First-principles data

Q: What does GLLB-SC give for Zn2SeS (P3m1) (2 + 2 superlattice)?
A: The hole effective mass (harmonic mean over directions) is 0.391 m_e.

Q: What does PBE+D3(BJ) give for a 2D form of ZrSSe (bilayer, parallel stacking, Se over Zr)?
A: The cell parameter a is 3.692 Å, the ⟨dNN⟩ is 2.598 Å, the distance between the outermost atomic planes is 9.111 Å and the center-to-center interlayer distance is 6.064 Å.

Q: What does rSCAN give for a 2D form of GeSb2Se4 (double layer, interlayer rotation 180°, Se over a subsurface Se site) (remark: doubtful)?
A: The work function Φ is 5.83 eV.

Task: estimate the PBEsol+D3 result for Ga2SbAs (Pmm2) (3 + 3 superlattice).
Answer: theoretical electronic band gap 0.00 eV
In the lab, GaAs0.5Sb0.5 (alloy, F-43m) shows a band gap of 0.81 eV.

Task: estimate the DFT (r2SCAN) result for monoclinic MoWO6 (P21/m) (superlattice, 2/2 stacking) (remark: doubtful).
Answer: hole effective mass (harmonic mean over directions) 1.597 m_e

Q: What does MACE-MPA-0+D3(BJ) (machine-learned potential) give for orthorhombic Mg3AsP (Cmme) (superlattice, 1/1 stacking)?
A: The formation energy from the elements is -0.46 eV atom⁻¹.

Q: What does DFT (r2SCAN) give for beta-nickel(II) sulfide?
A: The volume per atom is 13.6 Å³ per atom.
In experiments on it, the volume is 14.02 Å³/atom (diffraction).

Task: estimate the r2SCAN+D3(BJ) result for a 2D form of titanium diselenide.
Answer: cell parameter a 3.539 Å, ⟨dNN⟩ 2.550 Å and distance between the outermost atomic planes 3.053 Å

Task: estimate the SevenNet-0 (machine-learned potential) result for C38-type manganese aluminum germanide.
Answer: volume per atom 15.1 Å³ per atom
In the lab, it shows a volume of 15.15 Å³/atom (diffraction).

Q: What does vdW-DF give for a sheet of MoSeTe (two layers, turned 180°, Te over Mo) (remark: doubtful)?
A: The ionization potential is 5.72 eV.

Q: What does HSE06@PBE give for monoclinic Al3PAsSb (Cm)?
A: The theoretical electronic band gap is 1.47 eV.

Q: What does DFT (LDA) give for hexagonal HfZrN2 (P-6m2)?
A: The formation energy from the elements is -2.14 eV atom⁻¹.

Task: estimate the DFT (PBE) result for NaAlS2 (P3m1).
Answer: ρ 1.986 g/cm³, ⟨dNN⟩ 2.313 Å, cell parameter a 3.889 Å, c 7.284 Å and average distance from Na to its 3 nearest neighbors 2.592 Å

Task: estimate the revPBE result for fcc Ir (Fm-3m).
Answer: N(E) within ~0.4 eV of EF 0.994 states/eV per atom

Task: estimate the MACE-MPA-0 (machine-learned potential) result for tetragonal Ti4Ag2LiCu (P4mm) (superlattice, 1/1 stacking).
Answer: volume per atom 16.7 Å³ per atom

Task: estimate the hybrid DFT (HSE06) result for trigonal V2SSeTe2 (P3m1).
Answer: theoretical electronic band gap 0.00 eV

Q: What does MACE-MPA-0 (machine-learned potential) give for Ag2GaAlO4 (P-3m1)?
A: The C44 is 29.23 GPa, the VRH Poisson's ratio is 0.317, the polycrystalline longitudinal elastic wave velocity vl is 5.948 km/s, the transverse wave speed cT in a polycrystalline solid is 3.081 km/s and the elastic-constant Debye temperature TD is 448.3 K.

Q: What does DFT (r2SCAN) give for hexagonal YGe2 (P6/mmm)?
A: The volume per atom is 21.5 Å³ per atom.

Task: estimate the hybrid DFT (HSE06) result for a 2D form of indium monotelluride.
Answer: ionization potential 5.88 eV

Task: estimate the DFT (PBEsol) result for VGeO4 (Cmmm) (1 + 1 superlattice) (remark: doubtful).
Answer: N(E) within ~0.4 eV of EF 0.395 states/eV per atom and spin polarization near EF 80.29 %

Q: What does DFT (PBEsol) give for orthorhombic Si2SnGe (Pmm2) (superlattice, 2/2 stacking)?
A: The average distance from Sn to its 4 nearest neighbors is 2.609 Å.

Q: What does PET-OMat-S (machine-learned potential) give for silicon?
A: The volume per atom is 20.4 Å³ per atom.
When Si (Fd-3m) is measured, the volume is 20.02 Å³/atom (298 K, diffraction).

Task: estimate the PET-OMat-S (machine-learned potential) result for orthorhombic Cd2Mg2SeTe3 (Pmm2).
Answer: bulk elastic modulus 37 GPa

Q: What does DFT (LDA) give for a 2D form of MnBi2Te4 (180°-twisted bilayer, Te-on-Bi stacking) (remark: doubtful)?
A: The ionization potential is 4.77 eV.